DFT results

Q: What does DFT (LDA) give for cubic Cs2OsZnC6N6 (Fm-3m, #225)?
A: The E_f is -0.21 eV/atom.

Q: What does PET-OMat-S (machine-learned potential) give for ScInAl2N4 (R3m) (+1.5% biaxial strain in the (0001) plane)?
A: The strain energy per atom is 6.944 meV atom⁻¹ and the mean in-plane stress σ∥ (positive = tensile) is 7.016 GPa.

Q: What does PBEsol+D3(BJ) give for CdZnTe2 (P-4m2)?
A: The atomic volume is 29.8 Å^3/atom.

Task: estimate the DFT-r2SCAN result for cubic Mn2CoGe (F-43m, #216) (remark: doubtful: the run may have ended in a false, metastable or unconverged electronic or spin state).
Answer: a-axis lattice constant 5.951 Å, calculated density 7.610 g/cm^3, average nearest-neighbour interatomic distance 2.577 Å, shortest Co nearest-neighbour distance 2.577 Å and maximum distance from Co to its first-shell neighbors 2.577 Å
In experiments on Mn2CoGe (F-43m), a = 5.8 Å (polycrystal, powder XRD).

Task: estimate the DFT-PBEsol result for monoclinic ordered Ba0.25Sr0.75AgIn (Pm, #6).
Answer: Debye temperature (elastic) 165.2 K

Q: What does optB86b-vdW give for cubic NaMoGa2F6 (Fm-3m, #225)?
A: The largest local spin magnetic moment μ_spin is 2.562 Bohr magnetons.

Task: estimate the MS0 result for tetragonal SrAg2Se2 (I4/mmm, #139).
Answer: atomic volume 23.4 Å^3/atom

Task: estimate the HISS result for tetragonal scheelite BiVO4 (I4_1/a, #88) ((110) plane strained biaxially by +1.5%).
Answer: calculated band gap Eg 3.91 eV

Q: What does DFT-PBEsol give for tetragonal HfPb2SiO8 (I-4m2, #119)?
A: The atomic volume is 12.9 Å^3/atom.

Task: estimate the DFT-HSE06 result for rhombohedral AgNO3 (R-3c, #167).
Answer: a-axis lattice constant 5.224 Å, cell parameter along the c axis 17.70 Å, calculated density 4.045 g/cm^3 and average nearest-neighbour interatomic distance 1.498 Å
When it is measured, a = 5.174, c = 17.018 Å (calcite type (NaNO3 structure), hexagonal cell, 483 K). When AgNO3 (orthorhombic, Pbca) is measured, the density is 4352 kg/m³ (293 K).

Task: estimate the SOGGA result for rhombohedral ordered Ga0.4Al0.6P0.4Sb0.6 (R3m, #160) (at 1.5 GPa).
Answer: atomic volume 24.5 Å^3/atom

Task: estimate the mBEEF result for cubic HfMnCuRh (F-43m, #216).
Answer: calculated band gap Eg 0.00 eV

Q: What does DFT-PBEsol give for tetragonal ordered Ba0.5Ca0.5Si2 (I-4m2, #119)?
A: The c-axis resistivity–mean free path product is 37.88 10⁻¹⁶ Ω m².

Task: estimate the DFT (LDA) result for monoclinic KHS (P2_1/m, #11) (remark: doubtful: it relaxed to a cell whose proportions differ from the given one's by over 8%; without LO-TO splitting).
Answer: ω_max(Γ) 2570 cm⁻¹

Task: estimate the DFT-HSE06 result for monoclinic Cu2CdSnS2Se2 (C2, #5).
Answer: atomic volume 23.1 Å^3/atom

Task: estimate the r²SCAN+D4 result for trigonal K3ClBr2 (P-3m1, #164) (at 2 GPa).
Answer: εs 4.2

Task: estimate the r²SCAN+D3(BJ) result for orthorhombic CN (Pnnm, #58) (remark: without LO-TO splitting).
Answer: ω_max(Γ) 1358 cm⁻¹
In experiments on CN (Pbca), the highest zone-centre phonon is 2340 cm⁻¹ (20 K, Raman spectroscopy).

Task: estimate the DFT-PBEsol result for palmierite-type Sr3V2O8 ((0001) plane strained biaxially by -1.2%).
Answer: strain energy per atom 1.683 meV atom⁻¹ and mean in-plane stress σ∥ (positive = tensile) -1.663 GPa

Task: estimate the DFT-PBEsol result for tetragonal AgIn3Ga2S4Se4 (P-4, #81) (remark: doubtful: the gap is so narrow that the bands may be inverted).
Answer: effective mass of electrons 0.12 m_0

Task: estimate the DFT (LDA) result for rhombohedral CdB2GeO6 (R-3, #148).
Answer: E_f -2.27 eV/atom

Task: estimate the DFT-PBEsol result for orthorhombic TaAg2 (Cmcm, #63).
Answer: mean density of states in a window of roughly ±0.2 eV centred on EF 0.627 states/eV per atom, Voigt–Reuss–Hill shear modulus 51.60 GPa, modulus of elasticity (Hill average) 139.9 GPa, unscreened plasma energy averaged over polarisation directions 3.570 eV, ρ0λ averaged over transport directions 15.70 10⁻¹⁶ Ω m² and Voigt-Reuss-Hill Poisson ratio ν_VRH 0.356

Task: estimate the DFT-r2SCAN result for hexagonal LiBeP (P-6m2, #187).
Answer: calculated density 1.754 g/cm^3, average nearest-neighbour interatomic distance 2.341 Å, a-axis lattice constant 3.595 Å, cell parameter along the c axis 3.970 Å and average nearest-neighbor distance at the 12-coordinate Li site 2.872 Å
As measured, LiBeP (anti-PbFCl type, P4/nmm) has a density of 1.98 g/cm³.

Q: What does DFT-HSE06 give for hexagonal Sc3Sn (P6_3/mmc, #194)?
A: The atomic volume is 22.9 Å^3/atom.

Task: estimate the DFT-r2SCAN result for tetrataenite (NiFe).
Answer: a-axis lattice constant 2.515 Å, cell parameter along the c axis 3.526 Å, calculated density 8.528 g/cm^3, average nearest-neighbour interatomic distance 2.504 Å, shortest Ni nearest-neighbour distance 2.504 Å and maximum distance from Ni to its first-shell neighbors 2.515 Å
Experimentally, NiFe (P4/mmm) has a = 2.533, c = 3.582 Å (tetrataenite, tetraauricupride type, primitive tetragonal cell, Z=1). Experimentally, NiFe (tetrataenite, P4/mmm) has a density of 8.275 g/cm³ (calculated from cell).